Computed values

Experimentally, BiZn2VO6 (P-1) has a band gap of 2.4 eV (powder, diffuse reflectance). At the r²SCAN+rVV10 level, orthorhombic BiZn₂VO₆ (space group Pnma, no. 62) shows a computed direct band gap of 2.98 eV. According to r2SCAN meta-GGA, tetragonal RbNdTe₄ (space group P4/nbm, no. 125) has a ΔEf of -1.1 eV/atom. According to r2SCAN meta-GGA, triclinic ZnIn₂SeS₃ (space group P1, no. 1) (temperature: 300) has a r2SCAN-BTE phonon thermal conductivity at 300 K, maximised over all directions of 7.85 W/mK, a r2SCAN-BTE orientationally averaged lattice thermal conductivity at 300 K in the isotopically pure limit of 6.82 W/mK, a relative weight of four-phonon processes in the scattering of heat-conducting phonons at 300 K (r2SCAN Boltzmann transport) of 9.1 %, a phonon mean free path at 50% cumulative lattice thermal conductivity at 300 K (BTE, r2SCAN) of 113.7 nm, a lattice thermal conductivity κa at 300 K from r2SCAN BTE calculations of 6.11 W/mK and a r2SCAN lattice thermal conductivity κL in the b direction at 300 K from the phonon Boltzmann equation of 6.31 W/mK. Experiment gives Sm (R-3m) a density of 7.52 g/cm³ (α, rhombohedral). According to r2SCAN meta-GGA, rhombohedral samarium metal has a mass per unit volume of 7.25 g/cm³ and an electronic density of states at the Fermi level N(EF) of 1.07 per eV per atom. At the Eliashberg theory (on r²SCAN's linear response, with PBEsol's spin-orbit correction) level, Sc2BiSe (space group P63/mmc) (spin-orbit: if heavy) shows a superconducting transition temperature from isotropic Eliashberg theory of 0.0 K, an anisotropic Migdal–Eliashberg critical temperature Tc (r²SCAN, SOC-corrected where applicable) of 0.0 K, a dimensionless e-ph coupling constant of 0.29, an Allen-Dynes logarithmic average frequency ωln (r2SCAN, any SOC correction included) of 17.9 meV, a Sommerfeld coefficient γ (r2SCAN, SOC-corrected where applicable) of 6.89 mJ/(mol K²) and a λep⟨(ħω)²⟩ in r²SCAN, including any correction for spin–orbit coupling of 118 meV². At the r²SCAN+U level, rhombohedral TlNi₂SbO₆ (space group R3, no. 146) shows a largest atomic magnetic moment of 1.69 μB, a μ_0M_s of 0.00 T and an energetic preference for ferromagnetism over the lowest-lying alternative ordering of -31 meV per magnetic atom. At the r²SCAN+rVV10 level, the (101̄4) trigonal ZrSnSe₄ surface (space group P3̄m1, no. 164) shows a surface energy σ of 0.5 J/m². According to Boltzmann equation in r²SCAN+rVV10, monoclinic LiVCl₄ (space group C2/m, no. 12) has a relative coherence contribution to the lattice thermal conductivity at 300 K (BTE, r2SCAN) of 6.89 % and a mean relative phonon linewidth at 300 K (BTE, r2SCAN) of 5.29 %. At the r2SCAN meta-GGA level, chalcopyrite cadmium silicon diarsenide shows a r2SCAN-BTE phonon thermal conductivity at 300 K, maximised over all directions of 7.99 W/mK. At the DD-r²SCANH with spin-orbit coupling level, tetragonal AgPN₂ (space group I4̄2d, no. 122) shows a computed band gap of 3.8 eV. At the r²SCAN+rVV10 level, tetragonal Ag₂CuAsTe₄ (space group I4̄, no. 82) shows a ΔEf of 0.0 eV/atom. At the r2SCAN meta-GGA level, monoclinic HfZr₄N (space group C2/c, no. 15) shows a mass per unit volume of 7.75 g/cm³, an energy above the convex hull of competing phases of 35 meV per atom, a cohesive energy per atom of 6.33 eV/atom and an electronic density of states at the Fermi level N(EF) of 0.62 per eV per atom. According to r²SCAN+rVV10, orthorhombic Cu₂SiTe₂Se (space group Cmc2₁, no. 36) has a total magnetic moment per atom of 0.0 μB/atom. At the Meep, on r²SCAN level, rhombohedral barium chromate(V) (space group R3̄m, no. 166) (gap: own, wavelength: 193, period: 100, width: 30, height: 150) shows an extinction ratio of the wire grid at 193 nm of 28.9 dB and a pass-axis transmittance of the wire grid at 193 nm of 31 %. At the r²SCANh level, rhombohedral LuBiO₃ (space group R3c, no. 161) shows a static dielectric constant ε0 of 20. At the r²SCAN+rVV10 level, tetragonal LiIn₄AlSe₈ (space group P4̄2m, no. 111) shows a mass per unit volume of 4.88 g/cm³, an energy above the convex hull of competing phases of 15 meV per atom and a cohesive energy per atom of 3.51 eV/atom. At the r2SCAN meta-GGA level, HfOsSi (space group Ima2) shows a total magnetic moment per atom of 0.0 μB/atom. According to r2SCAN meta-GGA, monoclinic Pr₂CuSi (space group P2₁/m, no. 11) has a mass per unit volume of 6.22 g/cm³ and an energy above the convex hull of competing phases of 32 meV per atom. At the Meep, on r²SCAN level, trigonal ScHf₂N₃ (space group P3̄m1, no. 164) shows a dense-line contrast of the mask of 99.8 % and a mask's best-focus shift between two pitches of 10.0 nm. According to r²SCAN+rVV10, the (001) orthorhombic caesium tungstate surface (space group Pnma, no. 62) has a surface energy σ of 0.3 J/m². At the r2SCAN meta-GGA level, Li6In3Sn (space group P21/m) shows a ΔEf of -0.4 eV/atom. At the r2SCAN meta-GGA level, the (011̄5) double perovskite La₂MgGeO₆ surface shows a surface energy σ of 1.4 J/m². At the r2SCAN meta-GGA level, tetragonal AgZnInTe₃ (space group I4̄2d, no. 122) (temperature: 300) shows a r2SCAN BTE lattice thermal conductivity along c at 300 K of 1.90 W/mK. At the r2SCAN meta-GGA level, monoclinic Sc₅BiSb₄ (space group C2/m, no. 12) shows a shear modulus G of 40 GPa and a modulus of elasticity of 100 GPa.